Calculated properties

A15 GaNb₃ (space group #223), Pb dopant on a Ga site, 1 out of 8 | DFT-PBE (remark: doubtful: it includes the strain energy of another functional's geometry) | substitution energy 1.3 eV
tetragonal zinc orthogermanate (Zn₂GeO₄) (space group #122), (110) surface, 7.6 Å thick film | DFT-PBE | computed band gap 2.3 eV [experiment: bulk Zn2GeO4 (R-3): band gap 4.4 eV (powder, diffuse reflectance)]
cubic elpasolite CrKRb₂F₆ | AM05 | largest spin moment on one atom 2.753 μB
trigonal TiMnSb₂ (space group #164), (112̄0) surface, 8.0 Å thick film | DFT-PBE | net magnetic moment 1.0 μB per atom
trigonal ordered In₀.₅Ga₀.₅S (space group #164), 2D form, 2 layers thick | r²SCAN+D3(BJ) | computed band gap 2.0 eV
monoclinic PbGe₃Te₄ (space group #8) | DFT-r2SCAN (remark: doubtful) | mean electron effective mass 0.24 electron masses
Si3Ge5 (space group P-43m) | DFT-PBE | highest zone-centre vibration of the computed cell 390.3 cm⁻¹
diamond cubic Si (space group Fd-3m) | Tersoff (force field) | bulk modulus 98 GPa [experiment: bulk modulus 97.8 GPa]
cubic ordered Mo₃Ga₀.₅Al₀.₅ (space group #200), Zn dopant on a Ga site, 1 out of 4 | DFT-PBEsol | density of states within about 0.4 eV of the Fermi level 0.427 states/eV per atom
Cu2ZnSnS4 (space group I-4), neutral S-on-Sn antisite, 32-atom cell, from the pure elements | DFT-PBEsol | formation energy 2.9 eV
monoclinic ordered GeS₀.₅Te₀.₅ (space group #8) | DFT-PBEsol | volume 23 Å³ per atom
CoNiI4 (space group C2/m), sheet, 1 layer | rev-vdW-DF2 | work function 5.0 eV
monoclinic ordered In₀.₈Al₀.₁Ga₀.₁Sb (space group #8) | MACE-MPA-0+D3(BJ) (machine-learned potential) | longitudinal speed of sound in a polycrystal 3.592 km/s | transverse speed of sound in a polycrystal 1.829 km/s | elastic Debye temperature 189.4 K
rhombohedral nickel monoaluminide (NiAl) (space group #166), Cu dopant on a Ni site, +1.6% biaxial strain in the (0001) plane (cubic {111}), 1 in 16 substituted | DFT-PBE | density of states within about 0.4 eV of the Fermi level 0.484 states/eV per atom
rhombohedral HgAc₄LiGe₂ (space group #166), Ba dopant on an Ac site (8-fold site), 25% Ba-doped | DFT-r2SCAN | density of states within about 0.4 eV of the Fermi level 0.724 states/eV per atom
3R-TaS2 (space group R3m), sheet, 2 layers | DFT-PBE | work function 6.0 eV [experiment: TaS2 (P63/mmc): work function 5.6 eV]
rhombohedral AlZn (space group #166) | DFT-PBE (remark: doubtful: the k-mesh, or the interpolation on it, may be too coarse) | density of states within about 0.4 eV of the Fermi level 0.321 states/eV per atom
B20 nickel monosilicide (space group #198), (001) surface, 4.5 Å thick film | DFT-PBE | surface energy 0.9 J/m²
In2CTe (space group R3m), (11-20) surface, 8.0 Å film | DFT-PBE | electron affinity 4.2 eV
orthorhombic TiNbSiGe (space group #47), Ta dopant on a Nb site (site 1 of 2), 25% Ta-doped | DFT-PBE | lattice constant a 3.619 Å | lattice constant b 4.648 Å | lattice constant c 7.581 Å | mean distance from the doped site to its 12 nearest neighbours 2.857 Å | change in volume per atom -0.144 %
InGaSe2 (space group P3m1), Ge substituting for Ga (site 4 of 4), 25% Ge | HSE03 (remark: doubtful) | net spin moment of the cell 0.041 μB | largest spin moment on one atom 0.011 μB
hexagonal titania (TiO₂) (space group #180), (101̄1) surface, 3.9 Å thick film | DFT-PBE | ionization potential 7.4 eV [experiment: TiO2 (phase not stated): ionisation energy 7.3 eV]
HfZrSe3Te (space group Pm), sheet, 3 layers | DFT-PBEsol | work function 5.1 eV
trigonal Mg₂AsI (space group #156), (112̄0) surface, 4.1 Å thick film | HSE06@PBE | ionization potential 5.5 eV
niccolite (nickel monoarsenide), (101̄0) surface, 6.3 Å thick film | PET-OMAD-S (machine-learned potential) | surface energy 0.9 J/m²
Ag, (10-10) film, about 7 Å thick, with Al for the outermost Ag | WC (remark: doubtful) | density of states within about 0.2 eV of the Fermi level 0.305 states/eV per atom
trigonal AlNiCo (space group #156) | DFT-PBE (remark: doubtful: it includes the strain energy of another functional's geometry) | formation energy -0.1 eV per atom
orthorhombic ordered Sn₀.₁₈₇₅Si₀.₁₈₇₅Ge₀.₆₂₅ (space group #44), Al dopant on a Sn site (next to 2 Ge and 2 Si), 1 out of 6 | DFT-PBE | lattice constant a 8.278 Å | lattice constant b 8.271 Å | lattice constant c 11.69 Å | mean distance from the doped site to its 4 nearest neighbours 2.500 Å | change in volume per atom -1.538 %
Pt₂V, (001)-oriented slab, ~13 Å thick, outermost Pt replaced by Ni | DFT-PBE | mean distance to the nearest neighbour 2.613 Å | height between the outermost atoms 10.80 Å | distance from a replaced site to the nearest atom of the rest of the film 2.521 Å
cubic zirconium dodecaboride (ZrB₁₂) (space group #225), (001) surface, 11.1 Å thick film | DFT-r2SCAN | density of states within about 0.2 eV of the Fermi level 0.152 states/eV per atom
L12 AlFe3 (space group Pm-3m), (111) surface, 8.3 Å film | DFT-PBEsol | density of states within about 0.2 eV of the Fermi level 1.010 states/eV per atom | spin polarisation near the Fermi level -15.32 % | largest spin moment on one atom 2.296 μB
cubic TaSi (space group #225) | PET-OMat-S (machine-learned potential) | volume 17 Å³ per atom